Computed values

Al2Co3Si (space group P4/mmm) / PBEsol / formation enthalpy -0.63 eV/atom
ZnMgTi2Lu4N2 (space group I4/mmm) / r²SCAN+rVV10 / formation enthalpy -0.86 eV/atom
AlVTiN (space group P-6m2) / r2SCAN / formation enthalpy -1.08 eV/atom
Al7GaN4P4 (space group R3m) / HSE06 / formation enthalpy -0.69 eV/atom
CdZn3Se2STe (space group Cm) / PBEsol / formation enthalpy -0.55 eV/atom
Ta3HfCN3 (space group P3m1) / WC (remark: doubtful: it includes the strain energy of another functional's geometry) / formation enthalpy -1.22 eV/atom
NaIO3 (sodium iodate) (space group Pmn2_1) / LDA (remark: doubtful: it includes the strain energy of another functional's geometry) / formation enthalpy -1.03 eV/atom [lab value: NaIO3 (Pnma): formation enthalpy -481.8 kJ/mol (298.15 K, National Bureau of Standards evaluation of thermochemical measurements)]
GaLiNa2F6 (space group Fm-3m) / rev-vdW-DF2 / formation enthalpy -2.81 eV/atom